First-principles data

1. ZnO in R3m, #160, +4.5% uniaxial strain along [0001], other dimensions held: DFT-PBEsol (remark: without LO-TO splitting) top optical phonon 509 cm-1; vs experimental value: unstrained ZnO (P63mc): highest zone-centre phonon = 551.7 cm⁻¹ (single crystal, 10 K, inelastic neutron scattering)